First-principles data

RPBE run on rock-salt EuO finished: longitudinal wave velocity v_l = 4.43 km s⁻¹, transverse sound velocity = 2.63 km s⁻¹, Debye temperature θ_D = 337 K [lab value: Debye temperature 350 K]
vdW-DF2 run on half-Heusler TiCoSb finished: longitudinal wave velocity v_l = 5.29 km s⁻¹, transverse sound velocity = 2.93 km s⁻¹, Debye temperature θ_D = 368 K [lab value: longitudinal speed of sound 5.699 km/s, transverse speed of sound 3.237 km/s, Debye temperature 417 K (half-Heusler, from elastic constants, sound velocity measurement)]